| Formula | Space group | Case | Method | Remark | Result | experiment |
|---|---|---|---|---|---|---|
| AgAuCsCl₃ | Ama2 | (001) biaxial strain, ε = +2.4% | PBE | - | longest Au–X distance (X = first-shell neighbor) 2.329 angstrom; strain perpendicular to the (001) plane -0.462 % | - |
| wurtzite ZnTe | - | - | GW (G0W0 from PBE) | - | calculated band gap 2.0 eV | ZnTe (P63mc): band gap 2.3 eV (nanostructure, micro-photoluminescence of single nanowires at room temperature) |
| AgKH₂O₂ | Pma2 | - | LAK | - | electron effective mass 0.52 m_e | - |
| Ga₃B₃N₅As | P3m1 | biaxially strained by -2.4% in the (0001) plane, cell otherwise fixed | PBE+D3(BJ) | - | strain energy 17.18 meV/atom; mean biaxial stress (tension positive) -11.76 GPa | - |
| wurtzite GaAs | P6₃mc | - | PBEsol | - | unit cell dimension a 3.990 angstrom; lattice constant c 6.576 angstrom; theoretical density 5.299 g/cc; average nearest-neighbor distance ⟨d_NN⟩ 2.448 angstrom | a = 3.989, c = 6.564 Å (powder); GaAs (phase not stated): density 5.34 g/cm³ (single crystal, 4 K) |
| Ni₃PdSi₄ | Pm | - | PET-OMat-S (machine-learned potential) | - | enthalpy of formation -0.5 eV atom⁻¹ | - |
| Cu2H2OS | Pm | - | optB88-vdW | doubtful: it relaxed to a cell whose proportions differ from the given one's by over 8% | V/N 11 Å³ per atom | - |
| Hf₂PbBaO₆ | P4/mmm | - | LAK | - | enthalpy of formation -3.3 eV atom⁻¹ | - |
| NiPd₂PtGe₄ | Pm | [100] axis strained uniaxially by -1% | PBE | - | V/N 16 Å³ per atom | - |
| ordered Ga₀.₆Al₀.₄P | R3m | - | PBEsol | doubtful: it includes the strain energy of another functional's geometry | enthalpy of formation -0.5 eV atom⁻¹ | - |
| Al₂GaB₃N₆ | Cm | - | SevenNet-0+D3(BJ) (machine-learned potential) | - | enthalpy of formation -1.0 eV atom⁻¹ | - |
| WSiC₂ | R3m | - | optB88-vdW | doubtful: it includes the strain energy of another functional's geometry | enthalpy of formation 0.2 eV atom⁻¹ | - |
| PbLi₃ | Fm3̄m | in the Li₃Ge lattice | revPBE+D3(BJ) | - | bulk modulus 72 GPa | - |
| rocksalt CsBr | - | - | revPBE | - | V/N 50 Å³ per atom | - |
| NiPtFe₂ | C2/m | - | PBE | - | net magnetization 1.6 μ_B/atom | - |
| ordered InAs₀.₅P₀.₅ | P3m1 | (0001) biaxial strain, ε = +2% | r2SCAN | - | V/N 28 Å³ per atom | - |
| Ca₃Zn₆As₃BiP₂ | P31m | [112̄0] axis strained uniaxially by +1.6% | HSEsol | - | calculated band gap 0.9 eV | - |
| AlB₅N₃As₃ | C2 | - | PBE+D3(BJ) | - | mean distance between the As site and its first-shell neighbors 2.000 angstrom | - |
| AlHf₅SiC₃ | R3m | - | SevenNet-0 (machine-learned potential) | without LO-TO splitting | maximum zone-center phonon frequency (no LO-TO splitting) 572 cm-1 | - |
| Bi₄Mg₄SrBa | P3̄m1 | [11̄00] axis strained uniaxially by +1.2% | HSE06@PBE | - | calculated lowest direct bandgap 0.948 eV | - |
| Ta₂ScCs₂O₈ | P4/mmm | in the Cs₂LaTa₂O₈ lattice | r2SCAN | doubtful | DOS near E_F (about ±0.4 eV) 0.381 states/eV per atom | - |
| CdLi₆Cl₈ | Fm3̄m | - | PBEsol | - | calculated band gap 4.1 eV | - |
| ordered W₀.₅Mo₀.₅Se₂ | P6̄m2 | (0001) biaxial strain, ε = -1.2% | rev-vdW-DF2 | - | unit cell dimension a 3.263 angstrom; lattice constant c 13.13 angstrom; theoretical density 8.169 g/cc; average nearest-neighbor distance ⟨d_NN⟩ 2.535 angstrom; smallest first-neighbour distance of selenium 2.532 angstrom; longest Se–X distance (X = first-shell neighbor) 2.539 angstrom | - |
| Mo₄W₄Nb₃Ta | Cm | +3% [100] uniaxial strain, lateral dimensions fixed | r2SCAN | doubtful: the k-mesh, or the interpolation on it, may be too coarse | DOS near E_F (about ±0.4 eV) 0.555 states/eV per atom | - |
| TaAlO₄ | I4̄m2 | - | PBE | - | C33 217.0 GPa; C44 59.10 GPa | - |
| NbTi3O8 | P2/m | +1.5% shear strain between [010] and [001] | PBE | - | average nearest-neighbor distance ⟨d_NN⟩ 1.978 angstrom; smallest first-neighbour distance of oxygen 1.942 angstrom; longest O–X distance (X = first-shell neighbor) 2.047 angstrom | - |
| TiZrBa₂O₆ | Amm2 | +1% [100] uniaxial strain, lateral dimensions fixed | LDA+U | - | directionally averaged hole effective mass (harmonic mean) 1.348 m_e | - |
| WZrGe | P3m1 | - | PW91 | - | calculated band gap 0.0 eV | - |
| ordered BaS₀.₅Te₀.₅ | R3̄m | (0001) biaxial strain, ε = -0.75% | PBEsol | without LO-TO splitting | maximum zone-center phonon frequency (no LO-TO splitting) 173 cm-1 | - |
| Sn₆SSe₃Te₂ | C2/m | (001) biaxial strain, ε = +2.4% | PBEsol | - | V/N 28 Å³ per atom | - |
| Hf₂CaBaO₆ | I4mm | - | PW91 | doubtful | directionally averaged hole effective mass (harmonic mean) 1.440 m_e | - |
| Ni₃VNa₄O₈ | R3̄m | - | PBE+U | - | V/N 10 Å³ per atom | - |